| formula | symmetry | method | remark | volume per atom [Å^3/atom] | measured |
|---|---|---|---|---|---|
| ordered BaAl₁.₅Ga₀.₅O₄ | #143 | HSE06 | - | 15.2 | - |
| GaZnMg₆ | #123 | GGA-PBEsol | - | 19.8 | - |
| VMn₂B₄ | #1 | r²SCAN | - | 8.3 | - |
| PbSn₃O₈ | #6 | MACE-MPA-0 (machine-learned potential) | doubtful: it relaxed to a cell whose proportions differ from the given one's by over 8% | 13.1 | - |
| Al₂MgSe₂Te₂ | #5 | GGA-PBEsol | - | 28.4 | - |
| BeO | P42/mnm | SevenNet-0 (machine-learned potential) | - | 7.3 | volume 6.97 Å³/atom (diffraction) |
| CuSrBaAsO | #6 | r²SCAN | - | 22.9 | - |
| TlCsSe₂ | #140 | LDA | - | 31.7 | - |